First-principles data

According to PET-OMat-S (machine-learned potential), TaWMo2P4 [Amm2] has a shear modulus (Hill average) of 134.8 GPa, a Young's modulus (Hill average) of 332.5 GPa, a Poisson's ratio (Hill average) of 0.234, a longitudinal speed of sound in a polycrystal of 6.395 km/s, a transverse speed of sound in a polycrystal of 3.770 km/s and an elastic Debye temperature of 505.4 K.
Experiment gives unstrained MgSiN2 (Pna21) a shear modulus of 113 GPa (powder) and a Young's modulus of 281 GPa (powder). According to PET-OMat-S+D3(BJ) (machine-learned potential), MgSiN2 [P3m1] (same cell size and shape as MgGeN2) has a shear modulus (Hill average) of 74.75 GPa, a Young's modulus (Hill average) of 177.1 GPa, an elastic constant C11 of 204.1 GPa, an elastic constant C12 of 57.95 GPa, an elastic constant C13 of 24.03 GPa and an elastic constant C33 of 222.8 GPa.
At the MACE-MPA-0 (machine-learned potential) level, YSc4InN6 [P4mm] shows a shear modulus (Hill average) of 126.4 GPa, a Young's modulus (Hill average) of 304.6 GPa, an elastic constant C11 of 371.2 GPa, an elastic constant C12 of 65.46 GPa, an elastic constant C13 of 104.7 GPa and an elastic constant C33 of 266.5 GPa.
At the DFT (PBEsol) level, Ga2AlAs3 [Imm2] shows a shear modulus (Hill average) of 41.47 GPa and a Young's modulus (Hill average) of 104.0 GPa.
According to MACE-MPA-0+D3(BJ) (machine-learned potential), InBN2 [Pmn2_1] has a shear modulus (Hill average) of 97.35 GPa and a Young's modulus (Hill average) of 252.0 GPa.
According to r2SCAN+D3(BJ), InSbSe2Te [R3m] has a shear modulus (Hill average) of 16.14 GPa, a Young's modulus (Hill average) of 41.91 GPa, an elastic constant C11 of 80.35 GPa, an elastic constant C12 of 34.44 GPa and an elastic constant C13 of 18.61 GPa.
According to MACE-MPA-0 (machine-learned potential), GaSc3AlN5 [R3m] has a shear modulus (Hill average) of 122.8 GPa, a Young's modulus (Hill average) of 308.9 GPa, an elastic constant C11 of 412.9 GPa, an elastic constant C12 of 141.2 GPa, an elastic constant C13 of 89.44 GPa and an elastic constant C33 of 445.4 GPa.
According to DFT (PBE), Al3PAs2 [P3m1] (on the lattice of Ga3PAs2) has a shear modulus (Hill average) of 42.06 GPa, a Young's modulus (Hill average) of 105.2 GPa, an elastic constant C11 of 134.2 GPa, an elastic constant C12 of 42.77 GPa and an elastic constant C13 of 34.45 GPa.
According to optB88-vdW, Sn2SeTe [R-3m] has a shear modulus (Hill average) of 28.47 GPa, a Young's modulus (Hill average) of 70.88 GPa, an elastic constant C11 of 82.55 GPa, an elastic constant C12 of 22.16 GPa, an elastic constant C13 of 34.80 GPa and an elastic constant C33 of 67.81 GPa.
At the MACE-MPA-0 (machine-learned potential) level, Cu4Sn2SiGeO12 [R3] shows a shear modulus (Hill average) of 55.50 GPa, a Young's modulus (Hill average) of 151.4 GPa, an elastic constant C11 of 284.5 GPa, an elastic constant C12 of 164.9 GPa, an elastic constant C13 of 130.2 GPa and an elastic constant C33 of 263.0 GPa.
At the PET-OMat-S (machine-learned potential) level, Tl2ZnBr4 [P21] shows a shear modulus (Hill average) of 3.38 GPa, a Young's modulus (Hill average) of 8.85 GPa, a Poisson's ratio (Hill average) of 0.309, a longitudinal speed of sound in a polycrystal of 1.543 km/s, a transverse speed of sound in a polycrystal of 0.810 km/s and an elastic Debye temperature of 81.25 K.
At the MACE-MPA-0+D3(BJ) (machine-learned potential) level, LaGaAl2O6 [R3] shows a shear modulus (Hill average) of 86.43 GPa, a Young's modulus (Hill average) of 225.1 GPa, an elastic constant C11 of 343.6 GPa, an elastic constant C12 of 144.0 GPa, an elastic constant C13 of 102.1 GPa and an elastic constant C33 of 327.9 GPa.
According to SevenNet-0 (machine-learned potential), Sc3InYN5 [R3m] has a shear modulus (Hill average) of 88.37 GPa, a Young's modulus (Hill average) of 227.3 GPa, an elastic constant C11 of 308.4 GPa, an elastic constant C12 of 124.9 GPa, an elastic constant C13 of 107.9 GPa and an elastic constant C33 of 296.5 GPa.
Experiment gives ZnS (P63mc) a shear modulus of 33.3 GPa (single crystal), a Young's modulus of 87.3 GPa (single crystal), a C11 of 122 GPa (single crystal, ultrasonic), a C12 of 59 GPa (single crystal, ultrasonic) and a C13 of 50.9 GPa. At the DFT (PBEsol) level, wurtzite ZnS [P63mc] shows a shear modulus (Hill average) of 33.70 GPa, a Young's modulus (Hill average) of 88.41 GPa, an elastic constant C11 of 125.4 GPa, an elastic constant C12 of 59.46 GPa and an elastic constant C13 of 46.36 GPa.
At the MACE-MPA-0 (machine-learned potential) level, Hf3ZrCN3 [I4mm] shows a shear modulus (Hill average) of 168.8 GPa, a Young's modulus (Hill average) of 423.4 GPa, an elastic constant C11 of 577.4 GPa, an elastic constant C12 of 156.2 GPa, an elastic constant C13 of 145.0 GPa and an elastic constant C33 of 537.9 GPa.
According to MACE-MPA-0 (machine-learned potential), NiPd5Ge2Si [Pm] has a shear modulus (Hill average) of 34.94 GPa and a Young's modulus (Hill average) of 96.49 GPa.
According to PET-OMat-S (machine-learned potential), Mg6AuCu [P4/mmm] has a shear modulus (Hill average) of 13.76 GPa, a Young's modulus (Hill average) of 37.67 GPa, an elastic constant C11 of 54.67 GPa, an elastic constant C12 of 44.36 GPa, an elastic constant C13 of 46.90 GPa and an elastic constant C33 of 47.89 GPa.
According to MACE-MPA-0+D3(BJ) (machine-learned potential), ScAl3O6 [R3] has a shear modulus (Hill average) of 116.7 GPa, a Young's modulus (Hill average) of 295.9 GPa, an elastic constant C11 of 406.2 GPa, an elastic constant C12 of 165.6 GPa, an elastic constant C13 of 114.0 GPa and an elastic constant C33 of 330.1 GPa.
According to PET-OMAD-S (machine-learned potential), Hg2Cd2S3Se [P3m1] has a shear modulus (Hill average) of 14.60 GPa, a Young's modulus (Hill average) of 40.32 GPa, an elastic constant C11 of 77.07 GPa, an elastic constant C12 of 49.37 GPa, an elastic constant C13 of 41.28 GPa and an elastic constant C33 of 89.25 GPa.
According to MACE-MPA-0 (machine-learned potential), WMo [Cmme] has a shear modulus (Hill average) of 135.8 GPa, a Young's modulus (Hill average) of 359.8 GPa, a Poisson's ratio (Hill average) of 0.324, a longitudinal speed of sound in a polycrystal of 5.971 km/s, a transverse speed of sound in a polycrystal of 3.045 km/s and an elastic Debye temperature of 404.3 K.
Experiment gives Al (Fm-3m) a shear modulus of 26 GPa (bulk), a Young's modulus of 70 GPa (fcc), a C11 of 106.75 GPa (single crystal, 298 K), a C12 of 61.3 GPa (fcc) and a C44 of 28.3 GPa (fcc, single crystal). At the SevenNet-l3i5 (machine-learned potential) level, Al shows a shear modulus (Hill average) of 17.52 GPa, a Young's modulus (Hill average) of 48.82 GPa, an elastic constant C11 of 103.6 GPa, an elastic constant C12 of 62.04 GPa and an elastic constant C44 of 15.64 GPa.
At the SevenNet-l3i5 (machine-learned potential) level, GaBi3Al4O12 [R3] shows a shear modulus (Hill average) of 77.58 GPa, a Young's modulus (Hill average) of 197.6 GPa, an elastic constant C11 of 291.2 GPa, an elastic constant C12 of 125.0 GPa, an elastic constant C13 of 62.55 GPa and an elastic constant C33 of 243.4 GPa.
At the SevenNet-l3i5 (machine-learned potential) level, Sr2HfRuO6 [P4/mmm] shows a shear modulus (Hill average) of 81.90 GPa, a Young's modulus (Hill average) of 212.3 GPa, an elastic constant C11 of 281.5 GPa, an elastic constant C12 of 151.3 GPa, an elastic constant C13 of 95.27 GPa and an elastic constant C33 of 313.9 GPa.
At the PET-OMat-S+D3(BJ) (machine-learned potential) level, In4Ga3AlN8 [Pm] shows a shear modulus (Hill average) of 74.21 GPa, a Young's modulus (Hill average) of 190.8 GPa, a Poisson's ratio (Hill average) of 0.285, a Vickers hardness (empirical estimate) of 11.21 GPa, a longitudinal speed of sound in a polycrystal of 6.285 km/s and a transverse speed of sound in a polycrystal of 3.446 km/s.
Experiment gives unstrained GaSb (F-43m) a shear modulus of 34.2 GPa (isotropic average of measured elastic constants) and a C11 of 88.34 GPa (single crystal, 300 K). Experiment gives unstrained GaSb (cubic, F-43m) a Young's modulus of 76 GPa (298 K), a C12 of 40.33 GPa (single crystal, 298 K) and a C44 of 43.3 GPa (298 K). Experiment gives unstrained GaSb (zincblende, F-43m) a Poisson's ratio of 0.31. According to PET-MAD-S 1.6+D3(BJ) (machine-learned potential), GaSb (same cell size and shape as AlSb) has a shear modulus (Hill average) of 28.40 GPa, a Young's modulus (Hill average) of 70.49 GPa, an elastic constant C11 of 71.09 GPa, an elastic constant C12 of 32.48 GPa, an elastic constant C44 of 36.79 GPa and a Poisson's ratio (Hill average) of 0.241.
According to PET-OMat-S (machine-learned potential), VPdNi [Imm2] has a shear modulus (Hill average) of 69.19 GPa, a Young's modulus (Hill average) of 185.1 GPa, a Poisson's ratio (Hill average) of 0.338, a longitudinal speed of sound in a polycrystal of 5.536 km/s, a transverse speed of sound in a polycrystal of 2.741 km/s and an elastic Debye temperature of 389.7 K.
Experimentally, Mg2Sn (Fm-3m) has a shear modulus of 34.2 GPa (single crystal, isotropic average of measured single-crystal elastic constants), a C11 of 82.4 GPa, a C12 of 20.8 GPa (300 K) and a C44 of 36.6 GPa (sound velocities). According to SevenNet-0 (machine-learned potential), cubic Mg2Sn has a shear modulus (Hill average) of 15.05 GPa, a Young's modulus (Hill average) of 39.78 GPa, an elastic constant C11 of 53.38 GPa, an elastic constant C12 of 29.03 GPa, an elastic constant C44 of 17.35 GPa and a Poisson's ratio (Hill average) of 0.322.
According to PET-MAD-S 1.6 (machine-learned potential), Nb2Se8I [I422] has a shear modulus (Hill average) of 8.51 GPa, a Young's modulus (Hill average) of 22.13 GPa, an elastic constant C11 of 25.32 GPa, an elastic constant C12 of 12.70 GPa, an elastic constant C13 of 5.38 GPa and an elastic constant C33 of 82.36 GPa.
According to SevenNet-l3i5 (machine-learned potential), Sr2PbSnO6 [P4/mmm] has a shear modulus (Hill average) of 52.49 GPa, a Young's modulus (Hill average) of 137.3 GPa, an elastic constant C11 of 233.8 GPa, an elastic constant C12 of 62.01 GPa, an elastic constant C13 of 61.88 GPa and an elastic constant C33 of 234.5 GPa.
According to PET-OMat-S (machine-learned potential), Sc4Te [P-42_1c] has a shear modulus (Hill average) of 30.98 GPa, a Young's modulus (Hill average) of 78.56 GPa, an elastic constant C11 of 98.99 GPa, an elastic constant C12 of 43.04 GPa, an elastic constant C13 of 32.41 GPa and an elastic constant C33 of 95.19 GPa.
At the DFT (PBEsol) level, Ga2PAs [R3m] (on the lattice of In2PAs) (remark: doubtful) shows a shear modulus (Hill average) of 31.83 GPa, a Young's modulus (Hill average) of 62.90 GPa, an elastic constant C11 of 63.94 GPa, an elastic constant C12 of 0.34 GPa, an elastic constant C13 of -3.17 GPa and an elastic constant C33 of 68.43 GPa.
At the PET-OMat-S (machine-learned potential) level, LaVO2S [P4/mmm] (remark: not the ground state) shows a shear modulus (Hill average) of 54.04 GPa, a Young's modulus (Hill average) of 141.6 GPa, an elastic constant C11 of 241.6 GPa, an elastic constant C12 of 139.6 GPa, an elastic constant C13 of 32.75 GPa and an elastic constant C33 of 242.6 GPa.